First-principles data

At the PET-OMAD-S+D3(BJ) (machine-learned potential) level, Zn₃Hg₂STe₄ (R3m) shows an elastic stiffness coefficient c44 of 12.47 GPa, a Voigt-Reuss-Hill Poisson ratio ν_VRH of 0.368, a polycrystalline longitudinal sound velocity of 3.246 km/s, a polycrystalline transverse sound velocity of 1.482 km/s and a Debye characteristic temperature from elastic data of 164.6 K.
According to DFT-PBEsol, AlInZnS₄ (I4̄) has a Hill-averaged shear modulus GH of 23.75 GPa, a Young's modulus (Voigt–Reuss–Hill average) of 60.09 GPa, an elastic stiffness coefficient c11 of 61.78 GPa, an elastic stiffness coefficient c12 of 39.07 GPa and an elastic stiffness coefficient c13 of 29.89 GPa.
At the hybrid DFT (HSE06) level, NbK₂O₃F (I4mm) shows a calculated bandgap energy of 3.1 eV.
At the DFT-PBEsol level, Hf3TiPd2 (P4mm) shows a resistivity–mean free path product in the basal plane of 11.49 10⁻¹⁶ Ω m², an out-of-plane (c-axis) ρλ product of 16.51 10⁻¹⁶ Ω m², a Voigt-Reuss-Hill Poisson ratio ν_VRH of 0.316, a polycrystalline longitudinal sound velocity of 4.364 km/s, a polycrystalline transverse sound velocity of 2.262 km/s and a Debye characteristic temperature from elastic data of 287.6 K.
According to AM05, SrAlO3 (Pm-3m) (+3% shear strain between [110] and [001]) has a density of electronic states g(E) within roughly 0.2 eV on either side of the Fermi level of 0.746 states/eV per atom, a strain-induced change in total energy of 2.037 meV/atom and a shear stress component of 2.076 GPa.
Measurements on Ga0.25Al0.75N (alloy, wurtzite, P63mc) find a band gap of 5.25 eV (film, 300 K, deep-UV photoluminescence). At the hybrid DFT (HSE06) level, ordered Ga₀.₂₅Al₀.₇₅N (P4̄3m) (+1.5% equibiaxial strain in (001), other strain components zero) shows a calculated bandgap energy of 4.5 eV.
According to PET-MAD-S 1.6 (machine-learned potential), OsScNaH₆ (F4̄3m) has a lowest zone-center optical phonon frequency (negative if imaginary) of 178.4 cm-1.
According to PBEsol+D3, CN (Pnnm) (ε_biax = +1.6% in the (010) plane) has a calculated minimum vertical band gap of 4.094 eV.